When a neutral Hf-on-Cu antisite in Hf4CuZn (P4/mcc) (24-atom cell) is calculated with BLYP, the density of states within about 0.4 eV of the Fermi level is 1.045 states/eV per atom.
We ran r2SCAN on RuPrSi (P4/nmm, No. 129) and found that its density of states within about 0.4 eV of the Fermi level is 1.129 states/eV per atom, its spin polarisation near the Fermi level is 47.41 % and its largest spin moment on one atom is 2.112 μB. In experiments on it, the ordered moment is 2.67 μB (for Pr, neutron diffraction).
When In2CoZrHf5 (Amm2, No. 38) is calculated with BEEF-vdW, the density of states within about 0.4 eV of the Fermi level is 1.041 states/eV per atom and the energy of mixing from Zr6CoIn2 and Hf6CoIn2 in the P-62m structure is 8.546 meV/atom.
We ran PBEsol on the Al2BaSi2(101) surface (I4/mmm, No. 139) (d_slab = 4.0 Å) and found that its mean distance to the nearest neighbour is 2.658 Å, its distance between the film's outermost nuclei is 2.846 Å and its shortest distance between two atoms is 2.508 Å.
We ran HSE06 on the Al2Zn2Pd3(0001) surface (R-3m, No. 166) (d_slab = 20.4 Å) and found that its work function is 4.21 eV.
When Ga substituting for Ge in BaAg2Ge2 (I4/mmm) (10% Ga) is calculated with vdW-DF3-opt2, the density of states within about 0.4 eV of the Fermi level is 0.391 states/eV per atom.
When the neutral germanium vacancy (V_Ge) in GaMgSrGe2 (I-4m2, No. 119) (25-atom simulation cell) is calculated with r2SCAN, the density of states within about 0.4 eV of the Fermi level is 0.252 states/eV per atom.
When the (010) surface of Bi2Te2Se (P21/m) (8.7 Å film) is calculated with PBEsol, the electron affinity is 4.73 eV.
When the Pd5Te(010) surface (Cmmm, No. 65) (d_slab = 11.5 Å) is calculated with r2SCAN, the surface energy is 1.59 J/m2.
When AlSr2GeP (P21/m, No. 11) is calculated with LDA (remark: doubtful: it includes the strain energy of another functional's geometry), the energy of formation is -0.81 eV/atom.
When the VZnO3(001) surface (Pnma, No. 62) (d_slab = 5.0 Å) is calculated with HSE06, the calculated band gap is 2.53 eV.
We ran PBEsol+DMFT on the neutral rhodium vacancy (V_Rh) in Rh4SrP3 (P4/mmm, No. 123) (32-atom simulation cell) and found that its largest lasting moment of a d shell in the paramagnet is 0.059 μB and its largest instantaneous moment of a d shell is 1.213 μB.